First-principles data

Crystal & Space group & System & Functional & Atomic volume [Å3/atom] & lab value \\
\hline
Cu2 In1 Rh1 Sc4 & R3̄m & at 8 gigapascals & r²SCAN & 17.1 & - \\
C₄H₄TlI₃N₂ & P1̄ & - & HSE06+D3(BJ) & 20.0 & - \\
Au1 Os1 Sc2 & P4/mmm & - & LDA & 17.0 & - \\
TiNi4Zn2Ge & P4/mmm & P4/mmm order with 33% unlike pairs & r2SCAN+rVV10 & 11.9 & - \\
Al5 Rh1 & P4/mmm & - & PET-OMat-S (machine-learned potential) & 15.6 & - \\
Ag1 Hg3 Nb6 & Amm2 & - & HSEsol+SOC & 18.0 & - \\
Mo1 Ni2 W5 & P4̄m2 & - & EAM (force field) & 15.5 & - \\
Ge1 S4 Se6 Sn4 & P3m1 & +1.2% strain applied along the [0001] axis & r2SCAN+D3(BJ) & 24.5 & - \\
Cd5SSeTe3 & R3m & +3% biaxial strain in the (0001) plane & PET-OMat-S (machine-learned potential) & 34.1 & - \\
TiSe2 & P63/mmc & - & rev-vdW-DF2 & 22.0 & TiSe2 (P-3m1): volume 21.60 Å³/atom (diffraction) \\
La1 Sc2 Si4 & Immm & - & MACE-MPA-0 (machine-learned potential) & 19.5 & - \\
Cd4 Mg1 S4 Te1 & R3m & -1.2% strain applied along the [0001] axis & HISS & 26.2 & - \\
Ta4HfW5 & P4/mmm & - & mBEEF & 16.5 & - \\
In2Ga4Te5Se & Cm & -3% biaxial strain in the (010) plane & HSE06+D3 & 30.1 & - \\
Fe1 Ta1 & Pm3̄m & parallel magnetic moments & LDA & 13.5 & - \\
MoCr7 & I4/mmm & at 6 GPa & HSE06 & 11.5 & - \\
Co1 V2 & I4/mcm & - & rMS-RPBEl & 12.5 & - \\
O7 Sr1 Ti3 & P2₁/m & -1% strain applied along the [100] axis & MACE-MPA-0 (machine-learned potential) & 12.6 & - \\
Cu4 Ni1 Pt2 Rh1 & I4/mmm & under biaxial strain of -1% in the (001) plane & HSE06 & 12.8 & - \\
Al1 Ge1 In1 Mg1 O6 & R3 & - & PBEsol & 10.2 & - \\
Al4 Co1 Cu4 Ni1 & Cm & at 1.5 gigapascals & LDA & 12.3 & - \\
Al6 Ca1 Pd1 & P4/mmm & - & AM05 & 19.1 & - \\
Ti5In3 & Cmmm & - & PET-OMAD-S (machine-learned potential) & 18.0 & - \\
Ni4 Ti3 & R3̄ & at 12 gigapascals & PBEsol & 11.9 & Ni4 Ti3 (R-3) at ambient pressure: volume 13.03 Å³/atom (293 K, diffraction) \\
As4 Ba1 Ca1 Mn4 & Pm & under biaxial strain of +1% in the (001) plane & PET-OMat-S (machine-learned potential) & 20.6 & - \\
Pd1 Pt5 & C2/m & -0.75% strain applied along the [010] axis & PBEsol & 14.9 & - \\
Cu2 S2 Te1 Ti1 & Imm2 & - & MACE-MPA-0 (machine-learned potential) & 21.7 & - \\
rosiaite-type NiSb₂O₆ & - & at 6 gigapascals & PBEsol & 10.9 & - \\
CrAu3 & Pm-3m & +1% biaxial strain in the (001) plane & PET-OMat-S (machine-learned potential) & 17.4 & - \\
ScLiAlSn & Pmmm & - & PBEsol & 18.6 & - \\
Ca1 Mg4 O6 Sr1 & C2/m & under biaxial strain of +1.5% in the (001) plane & rigid-ion Morse (force field) & 12.2 & - \\
Ca2Ir2In & Immm & - & r²SCAN & 22.1 & - \\